Benchmark for KHg2 (Imma)

Volume. Calculations give 30.04 Å³/atom with PBEsol, 31.68 Å³/atom with PET-MAD-S 1.6 (machine-learned potential), 29.98 Å³/atom with PET-OMAD-S (machine-learned potential), 31.73 Å³/atom with r²SCAN, 34.47 Å³/atom with MACE-MPA-0 (machine-learned potential), 34.41 Å³/atom with SevenNet-0 (machine-learned potential) and 34.44 Å³/atom with PBE. Measurements give 30.55 Å³/atom (diffraction).

Band gap. Calculations give 0.00 eV with LDA, 0.00 eV with r²SCAN, 0.00 eV with BLYP, 0.00 eV with r²SCAN+SOC, 0.00 eV with PBE, 0.00 eV with r²SCAN+D3(BJ), 0.00 eV with PBEsol and 0.00 eV with revPBE. Experiment gives 0 eV (a metal, no gap).

Density. Calculations give 8.13 g/cm³ with PBEsol, 7.68 g/cm³ with r²SCAN and 7.075 g/cm³ with PBE. Experiment gives 7.95 g/cm³ (α, KHg2 type, orthorhombic).

Superconducting temperature. Calculations give 1.7 K with isotropic Eliashberg theory in PBEsol and 2.2 K with anisotropic Eliashberg theory in PBEsol. Measurements give 1.2 K.

Formation energy. Calculations give -0.289 eV/atom with revPBE, -0.295 eV/atom with SevenNet-0 (machine-learned potential), -0.282 eV/atom with MACE-MPA-0 (machine-learned potential), -0.283 eV/atom with PBE, -0.266 eV/atom with PBEsol, -0.295 eV/atom with PET-MAD-S 1.6 (machine-learned potential), -0.27 eV/atom with PET-OMAD-S (machine-learned potential) and -0.3 eV/atom with r²SCAN. Measurements give -20 kcal/mol, or -0.289 eV/atom (formation enthalpy, 298 K) and -18.5 kcal/mol, or -0.267 eV/atom (formation enthalpy, orthorhombic, 298 K).